r²SCAN+rVV10 gives tetragonal Sm2Au2Cd (P4/mbm) a compression modulus of 87 GPa. DFT-HSE06 gives orthorhombic Mg2C3 (Pnnm) a net spin moment of 0.00 μB per atom. DFT-PBEsol gives triclinic La8V7WO32 (P1) an average volume per atom of 13.7 Å^3/atom. DFT-r2SCAN gives tetragonal RbCuIn6 (P4/mmm) a compression modulus of 39 GPa. DFT-PBEsol predicts that Rh2WO6 (P42/mnm) has a formation energy per atom of -1.40 eV atom⁻¹. DFT-r2SCAN gives the (100) surface of RbBePO4 (Pna21) an ionization energy of 5.67 eV. G0W0@r²SCAN gives orthorhombic Ba2YGaTe5 (Cmc21) (start: r²SCAN) a G0W0-corrected r2SCAN minimum direct band gap of 1.48 eV and a difference between the direct and fundamental band gaps (G0W0 from r2SCAN) of 0.00 eV. Experimentally, it has a band gap of 1.08 eV (powder, diffuse reflectance). a fit to the RPA's screening (on r²SCAN's bands) gives cubic Sc2Ge2O7 (Fd-3m) a screening parameter μ of 1.48 Å⁻¹.